DFT results

Formula & Space group & Case & Functional & Remark & Result & lab value \\
\hline
InSnSb (indium tin antimonide) & No. 186 & - & r²SCAN & - & unit-cell edge length a 4.297 angstrom; unit-cell edge length c 11.23 angstrom & - \\
In8N3As5 & I-4m2 & Se substituting for As (site 1 of 2), 1 in 10 & SOGGA & - & energy of substitution -1.00 eV & - \\
Nb5V3Pd & Imm2 & - & r²SCAN & - & calculated density 8.296 g/cm^3; average nearest-neighbor distance ⟨d$_{NN}$⟩ 2.710 angstrom; unit-cell edge length a 3.238 angstrom; cell length b 9.417 angstrom; unit-cell edge length c 9.503 angstrom; average distance from Nb to its 8 nearest neighbors 2.772 angstrom & - \\
Ni$_{2}$AuSn$_{4}$ intermetallic & No. 166 & substitutional In on the Au site (InAu), 1-in-4 replacement & GGA-PBEsol & - & N(E) within ~0.4 eV of E$_{F}$ 0.393 states/eV per atom & - \\
Ru$_{3}$PtNi$_{3}$Ge$_{4}$ (ruthenium platinum nickel germanide) & No. 156 & neutral Pt-on-Ni antisite (PtNi) (site 2 of 3), 33-atom host supercell & r²SCAN & - & average outward movement of the atoms coordinating the defect site 0.083 angstrom; maximum displacement of a host atom from its unrelaxed position 0.158 angstrom & - \\
Hf$_{2}$TiSe$_{6}$ (hafnium titanium selenide) & No. 162 & - & rVV10 & - & lowest zone-center optical phonon frequency (negative if imaginary) 52.34 cm⁻¹ & - \\
wurtzite MgSe & P63mc & Cr substituting for Mg, 1 in 24 & HSE & - & unit-cell edge length a 4.237 angstrom; unit-cell edge length c 6.779 angstrom; average distance from the impurity site to the 4 nearest atoms 2.566 angstrom; relative change in volume per atom -0.112 % & - \\
EuTa2O6 & P4/mmm & neutral Li interstitial, 36-atom cell & HSE & - & N(E) within ~0.4 eV of E$_{F}$ 0.094 states/eV per atom; electron spin polarization in an energy window around E$_{F}$ -3.11 %; net magnetic moment of the simulation cell (spin only) 27.75 μ_B; max. atomic spin moment m$_{s}$ 6.872 μ_B & - \\
CaCu$_{3}$Ge$_{4}$O$_{12}$ & No. 204 & - & optB86b-vdW+U+SOC & - & total magnetic moment per atom 0.15 μB per atom & - \\
TiSnS$_{3}$Se & No. 44 & (110) slab, 10.1 Å thick film & r²SCAN & - & CBM depth below vacuum 5.14 eV & - \\
InGa$_{2}$Sb$_{3}$ (indium gallium antimonide) & No. 36 & (110) slab, 8.6 Å thick film & r2SCAN+D4+SOC & - & valence band maximum below the vacuum level 4.76 eV & - \\
Ru$_{2}$GeSi & No. 4 & (001) slab, 4.8 Å thick film & GGA-PBEsol & - & work function Φ 4.76 eV & - \\
Ti$_{3}$Co$_{3}$RuAl intermetallic & No. 20 & - & PBEsol+DMFT & - & calculated energy gap 0.00 eV & - \\
Hf$_{3}$TiPd$_{2}$ intermetallic & No. 99 & (110) slab, 9.1 Å thick film & r²SCAN & - & surface energy 1.99 J m-2 & - \\
Ba5AgZn4 & P4/mmm & (110) surface, 11.3 Å film & DFT-LDA & - & N(E) within ~0.2 eV of E$_{F}$ 0.835 states/eV per atom & - \\
NaLi4NBr2 & R-3m & (11-20) surface, 5.7 Å film & GGA-PBEsol & - & CBM depth below vacuum 1.87 eV & - \\
Ti2NbAl5 & I4/mmm & (100) surface, 3.9 Å film & HSE & doubtful: it includes the strain energy of another functional's geometry & surface energy 1.92 J m-2 & - \\
Zr$_{5}$MnSb$_{2}$ (zirconium manganese antimonide) & No. 140 & - & GGA-PBEsol & - & formation energy -0.57 eV per atom & - \\
Hg3Zn4Te7 & P1 & Ga substituting for Zn (site 2 of 4), 1 in 8 & r²SCAN & - & unit-cell edge length a 4.477 angstrom; cell length b 10.04 angstrom; unit-cell edge length c 10.97 angstrom; average distance from the impurity site to the 4 nearest atoms 2.744 angstrom; relative change in volume per atom 1.375 % & - \\
Pt3 S1 Se4 Te1 & P3, no. 143 & neutral platinum-on-selenium antisite (site 2 of 2), 27-atom cell, from the pure elements & MACE-MPA-0 (machine-learned potential) & doubtful: it includes the strain energy of another functional's geometry & E$_{form}$ 0.72 eV & - \\
Pt$_{2}$Ga$_{2}$Al intermetallic & No. 164 & (11$\bar{2}$0) slab, 12.7 Å thick film & HSE & - & calculated energy gap 0.00 eV & - \\
PbCd$_{3}$S$_{4}$ (lead cadmium sulfide) & No. 8 & - & PET-OMAD-S (machine-learned potential) & - & bulk modulus B$_{0}$ 38 GPa & - \\
TiCoNi$_{4}$Al$_{4}$ intermetallic & No. 1 & neutral Ni vacancy (VNi) (next to 6 Al and 2 Ti), 30-atom host supercell & HSE & - & N(E) within ~0.4 eV of E$_{F}$ 0.359 states/eV per atom & - \\
GaAlBi$_{2}$ intermetallic & No. 160 & - & r²SCAN & - & unit-cell edge length a 4.500 angstrom; unit-cell edge length c 22.02 angstrom; calculated density 6.638 g/cm^3; average nearest-neighbor distance ⟨d$_{NN}$⟩ 2.752 angstrom; separation of the closest pair of atoms 2.750 angstrom & - \\
chalcopyrite CdSnSb$_{2}$ & - & (110) slab, 9.2 Å thick film & GGA-PBEsol & - & calculated energy gap 0.19 eV & - \\
Hg$_{4}$STe$_{3}$ & No. 160 & substitutional In on the Hg site (InHg) (site 4 of 4), 1-in-16 replacement & r²SCAN & - & calculated gap between the highest occupied and lowest unoccupied levels 0.000 eV & - \\
Rb$_{2}$NaRhCl$_{6}$ (rubidium sodium rhodium chloride) & No. 164 & (11$\bar{2}$0) slab, 10.4 Å thick film & HSE & - & average nearest-neighbor distance ⟨d$_{NN}$⟩ 2.570 angstrom; slab thickness d between the centres of the outermost atoms 10.29 angstrom; separation of the closest pair of atoms 2.334 angstrom & - \\
GaAl$_{2}$P$_{2}$As & No. 8 & neutral Cu interstitial defect (Cu$_{i}$), 36-site supercell, all Δμ = 0 relative to the elemental phases & r2SCAN+rVV10 & doubtful: it includes the strain energy of another functional's geometry & E$_{form}$ 2.16 eV & - \\
V$_{2}$Ir$_{3}$Zn intermetallic & No. 123 & (110) slab, 7.9 Å thick film & GGA-PBEsol & - & calculated energy gap 0.00 eV & - \\
VSe$_{2}$H & - & neutral H vacancy (Vac$_{H}$) in a sheet, 48-atom host supercell & HSE & - & calculated largest energy gap near the Fermi level 1.485 eV; calculated gap between the highest occupied and lowest unoccupied levels 1.485 eV; net magnetic moment of the simulation cell (spin only) 1 μ_B; max. atomic spin moment m$_{s}$ 0.401 μ_B & - \\
hexagonal yttrium oxide & No. 164 & substitutional Na on the Y site (NaY), 1-in-18 replacement & DFT-LDA & doubtful: the moment doesn't fit the electron count, so bands are partly filled on this k-mesh & calculated largest energy gap near the Fermi level 4.185 eV; calculated gap between the highest occupied and lowest unoccupied levels 0.000 eV & undoped Y2O3 (Ia-3): optical gap 5.61 eV (polycrystal, Tauc analysis of the UV absorption edge) \\
La$_{8}$Al$_{2}$Ge (lanthanum aluminum germanide) & No. 12 & (010) slab, 7.8 Å thick film & r²SCAN & - & N(E) within ~0.2 eV of E$_{F}$ 1.113 states/eV per atom & - \\